BiISe [No. 62] by r2SCAN+D4 => average volume per atom 33.7 Å^3/atom; vs observed: volume 32.34 Å³/atom (293 K, diffraction)
KFe3GeO7 [P3] by DFT-r2SCAN => average volume per atom 13.0 Å^3/atom
ordered Na$_{2.5}$Li$_{0.5}$Sb [No. 129] by r2SCAN+rVV10 => average volume per atom 24.1 Å^3/atom
OY [No. 166] by DFT-PBE => average volume per atom 19.6 Å^3/atom
CuB2PS2 [I-4m2] by DFT-PBE => average volume per atom 13.6 Å^3/atom
BiF$_{5}$ [No. 87] by DFT-r2SCAN => average volume per atom 15.0 Å^3/atom; vs observed: volume 15.26 Å³/atom (diffraction)
As$_{3}$HgSi$_{5}$Tl [No. 160] by r2SCAN+rVV10 => average volume per atom 25.0 Å^3/atom
BaHgSe2 [Pmc21] by r2SCAN+rVV10 => average volume per atom 31.0 Å^3/atom; vs observed: volume 30.76 Å³/atom (153 K, diffraction)
Rb2AgFeCl6 [Fm-3m] by r2SCAN+rVV10 => average volume per atom 25.4 Å^3/atom
HfLi$_{2}$O$_{6}$Te [No. 146] by r2SCAN+rVV10 => average volume per atom 10.5 Å^3/atom
Ba2Pb2Pa2O11 [Cmmm] by DFT-r2SCAN => average volume per atom 17.0 Å^3/atom
CsBeF3 [Pnma] by DFT-r2SCAN => average volume per atom 18.3 Å^3/atom; vs observed: volume 18.54 Å³/atom (diffraction)
Ba3HfRe2O9 [P-3m1] by DFT-r2SCAN => average volume per atom 13.6 Å^3/atom
Br$_{4}$HgTl$_{2}$ [No. 55] by DFT-PBEsol => average volume per atom 32.6 Å^3/atom
Ca$_{5}$Hg$_{2}$Ir [No. 69] by DFT-r2SCAN => average volume per atom 28.7 Å^3/atom
CsI$_{4}$Tl [No. 180] by DFT-PBE => average volume per atom 75.6 Å^3/atom